{"compound": "Mo2TaTi", "space_group": "P4mm", "method": "MACE-MPA-0 (machine-learned potential)", "stiffness matrix element C44 [GPa]": 45.69, "Voigt-Reuss-Hill Poisson ratio ν_VRH": 0.358, "polycrystalline P-wave velocity [km/s]": 5.299, "transverse acoustic velocity vT in polycrystalline form [km/s]": 2.495, "elastic Debye temperature θD [K]": 327.9}
{"compound": "NbSiC2", "space_group": "P-4m2", "method": "SevenNet-0 (machine-learned potential)", "stiffness matrix element C44 [GPa]": 55.16, "Voigt-Reuss-Hill Poisson ratio ν_VRH": 0.360, "polycrystalline P-wave velocity [km/s]": 6.846, "transverse acoustic velocity vT in polycrystalline form [km/s]": 3.204, "elastic Debye temperature θD [K]": 464.2}
{"compound": "HgMgSe2", "space_group": "R3m", "method": "PET-OMAD-S (machine-learned potential)", "stiffness matrix element C44 [GPa]": 11.29, "Voigt-Reuss-Hill Poisson ratio ν_VRH": 0.377, "polycrystalline P-wave velocity [km/s]": 3.328, "transverse acoustic velocity vT in polycrystalline form [km/s]": 1.477, "elastic Debye temperature θD [K]": 164.5}
{"compound": "Mo3NbN4", "space_group": "P-6m2", "method": "MACE-MPA-0 (machine-learned potential)", "stiffness matrix element C44 [GPa]": 177.3, "Voigt-Reuss-Hill Poisson ratio ν_VRH": 0.288, "polycrystalline P-wave velocity [km/s]": 8.590, "transverse acoustic velocity vT in polycrystalline form [km/s]": 4.689, "elastic Debye temperature θD [K]": 716.9}
{"compound": "WSiC2", "space_group": "P-4m2", "method": "MACE-MPA-0 (machine-learned potential)", "stiffness matrix element C44 [GPa]": 74.28, "Voigt-Reuss-Hill Poisson ratio ν_VRH": 0.343, "polycrystalline P-wave velocity [km/s]": 5.872, "transverse acoustic velocity vT in polycrystalline form [km/s]": 2.869, "elastic Debye temperature θD [K]": 423.9}
{"compound": "calcite-type scandium orthoborate", "space_group": "R-3c", "method": "PET-OMAD-S (machine-learned potential)", "stiffness matrix element C44 [GPa]": 72.47, "Voigt-Reuss-Hill Poisson ratio ν_VRH": 0.299, "polycrystalline P-wave velocity [km/s]": 8.821, "transverse acoustic velocity vT in polycrystalline form [km/s]": 4.723, "elastic Debye temperature θD [K]": 730.3}
{"compound": "CuRu3", "space_group": "P-6m2", "method": "PET-OMAD-S (machine-learned potential)", "stiffness matrix element C44 [GPa]": 103.2, "Voigt-Reuss-Hill Poisson ratio ν_VRH": 0.286, "polycrystalline P-wave velocity [km/s]": 6.053, "transverse acoustic velocity vT in polycrystalline form [km/s]": 3.312, "elastic Debye temperature θD [K]": 467.1}
{"compound": "calcite-type nitrate of soda", "method": "DFT-PBEsol", "stiffness matrix element C44 [GPa]": 14.57, "Voigt-Reuss-Hill Poisson ratio ν_VRH": 0.292, "polycrystalline P-wave velocity [km/s]": 4.567, "transverse acoustic velocity vT in polycrystalline form [km/s]": 2.475, "elastic Debye temperature θD [K]": 355.2, "measured": "C44 11.97 GPa (ultrasonic), longitudinal speed of sound 5.31 km/s (298 K)"}
{"compound": "SnSi5", "space_group": "I-4m2", "method": "PET-OMAD-S (machine-learned potential)", "stiffness matrix element C44 [GPa]": 45.69, "Voigt-Reuss-Hill Poisson ratio ν_VRH": 0.288, "calculated Vickers hardness (empirical relation) [GPa]": 5.711, "polycrystalline P-wave velocity [km/s]": 6.253, "transverse acoustic velocity vT in polycrystalline form [km/s]": 3.414, "elastic Debye temperature θD [K]": 403.9}
{"compound": "hexagonal close-packed ruthenium metal", "system": "at 4.5 GPa", "method": "PET-OMAD-S (machine-learned potential)", "stiffness matrix element C44 [GPa]": 182.3, "Voigt-Reuss-Hill Poisson ratio ν_VRH": 0.256, "polycrystalline P-wave velocity [km/s]": 6.921, "transverse acoustic velocity vT in polycrystalline form [km/s]": 3.965, "elastic Debye temperature θD [K]": 555.9, "measured": "Ru (A3, P63/mmc) at ambient pressure: Debye temperature 580 K; Ru (P63/mmc) at ambient pressure: longitudinal speed of sound 6530 m/s; Ru (hcp, P63/mmc) at ambient pressure: Poisson's ratio 0.25 (298 K, annealed), transverse speed of sound 3740 m/s; Ru (hexagonal, P63/mmc) at ambient pressure: C44 180.6 GPa (single crystal, 298 K)"}
{"compound": "bcc vanadium metal", "method": "DFT-r2SCAN", "stiffness matrix element C44 [GPa]": 16.03, "intraband plasma frequency ωp (isotropic average) [eV]": 8.207, "mean ρ0 × λ over crystal directions [10⁻¹⁶ Ω m²]": 3.536, "Voigt-Reuss-Hill Poisson ratio ν_VRH": 0.429, "polycrystalline P-wave velocity [km/s]": 6.041, "transverse acoustic velocity vT in polycrystalline form [km/s]": 2.127, "measured": "C44 42.5 GPa (single crystal, 293 K, ultrasonic), plasma energy 5.16 eV (Drude fit by eye to infrared optical constants), Poisson's ratio 0.36 (bcc), longitudinal speed of sound 6000 m/s (bcc), transverse speed of sound 2.78 km/s (polycrystal, 295 K, ultrasonic interferometry)"}
{"compound": "CsCl-type AgMg", "method": "DFT-r2SCAN", "stiffness matrix element C44 [GPa]": 54.43, "intraband plasma frequency ωp (isotropic average) [eV]": 8.605, "mean ρ0 × λ over crystal directions [10⁻¹⁶ Ω m²]": 9.320, "Voigt-Reuss-Hill Poisson ratio ν_VRH": 0.307, "polycrystalline P-wave velocity [km/s]": 4.287, "transverse acoustic velocity vT in polycrystalline form [km/s]": 2.262, "measured": "C44 48 GPa (B2, single crystal, 298 K)"}